First-principles data

r2SCAN predicts that TaGaAs [P4/nmm] has a density of states within about 0.2 eV of the Fermi level of 0.361 states/eV per atom, a Drude plasma energy (mean over directions) of 4.600 eV, a Drude plasma energy (in the basal plane) of 5.203 eV, a Drude plasma energy (along c) of 3.056 eV, a resistivity times mean free path, ρλ (mean over directions) of 15.21 10⁻¹⁶ Ω m² and a resistivity times mean free path, ρλ (in the basal plane) of 12.31 10⁻¹⁶ Ω m².

r2SCAN gives Ba2PtCu [R3m] a lattice constant a of 4.502 Å, a lattice constant c of 25.22 Å, a density of 6.001 g/cm³ and a mean distance to the nearest neighbour of 2.941 Å.

M11 gives In2BP3 [I-4m2] (-1.5% biaxial strain in the (001) plane, other dimensions held) a calculated smallest direct gap of 5.442 eV.

LDA predicts that IrCuAl2 [P4/mmm] has a transverse speed of sound in a polycrystal of 2.908 km/s and an elastic Debye temperature of 413.4 K.

OFR2 predicts that BaMg3La2 [P4/mmm] (-3% uniaxial strain along [110]) has a volume of 32.7 Å³/atom.

r²SCAN+D3(BJ) predicts that TaWSe3S [Pm] (+1.5% (001) biaxial strain, out-of-plane dimension fixed) has a density of states within about 0.2 eV of the Fermi level of 0.446 states/eV per atom, an energy relative to the unstrained cell of 7.099 meV/atom and a mean in-plane stress, positive in tension of 3.543 GPa.

PBEsol gives ZrSiC2 [R3m] (remark: without LO-TO splitting) a top optical phonon of 764 cm-1.

EAM (force field) predicts that Fe2Pd5Pt [I4/mmm] has a bulk modulus of 196 GPa.

optB88-vdW gives Ge5S2Se6Te2 [P3m1] a density of states within about 0.4 eV of the Fermi level of 0.446 states/eV per atom.

PBEsol gives SbNO [P-4] (remark: without LO-TO splitting) a top optical phonon of 780 cm-1.

r2SCAN gives Sc2Se3 (scandium sesquiselenide) [C2/m] an energy of formation of -1.92 eV/atom.

HSE06 predicts that Zr3Sb2 [R-3m] has a calculated band gap of 0.00 eV. As measured, Zr3Sb2 (phase not stated) has a band gap of 0 eV (a metal, no gap).

r²SCAN+D3(BJ) predicts that 3R-niobium disulphide [R3m] (-0.5% isotropic strain within the (0001) plane) has a lattice constant a of 3.315 Å, a lattice constant c of 18.21 Å, a density of 4.513 g/cm³, a mean distance to the nearest neighbour of 2.467 Å, a shortest distance from Nb to its first shell of neighbours of 2.466 Å and a longest distance from Nb to its first shell of neighbours of 2.470 Å. When unstrained NbS2 (R3m) is measured, a = 3.34, c = 17.86 Å. When unstrained NbS2 (rhombohedral, R3m) is measured, the density is 4.4 g/cm³ (298 K).

vdW-DF2 gives SiC [Imm2] a volume of 11.7 Å³/atom. In experiments on SiC (R3m), the volume is 10.36 Å³/atom (diffraction).

HSE06 predicts that Be4Zn3CdSe8 [P1] has a calculated band gap of 3.39 eV.

PBEsol gives MgPtZn [Pm] a bulk modulus of 121 GPa.

WC gives LiBa2TiO6 [Fm-3m] (remark: doubtful: a missing or small moment may come from starting with too little spin, or none) an energy of formation of -2.21 eV/atom.

HSE06+BSE gives Mg2BN2Br [C2/c] a refractive index at 589 nm with excitons of 2.083.

HSE06 gives In2AlP3 [C222_1] a calculated smallest direct gap of 2.193 eV.

r2SCAN gives SrCu2O3 [Pmmn] an energy of formation of -1.51 eV/atom.

TPSS predicts that ordered Na2Se0.75S0.25 [Pm-3m] has an energy of formation of -1.13 eV/atom.

DSH predicts that KSbS2 [C2/c] has a calculated smallest direct gap of 2.830 eV. In the lab, it shows a band gap of 1.67 eV (polycrystal, 300 K, database entry flagged as not calculated).

PBEsol predicts that RbCrS2 [R3m] has an elastic constant C33 of 116.5 GPa, an elastic constant C44 of 32.20 GPa, a largest spin moment on one atom of 2.846 μB, a Poisson's ratio (Hill average) of 0.256, a longitudinal speed of sound in a polycrystal of 5.146 km/s and a transverse speed of sound in a polycrystal of 2.947 km/s.

HSE06 predicts that Pt3PdSi2 [Cm] has a density of states within about 0.2 eV of the Fermi level of 0.386 states/eV per atom.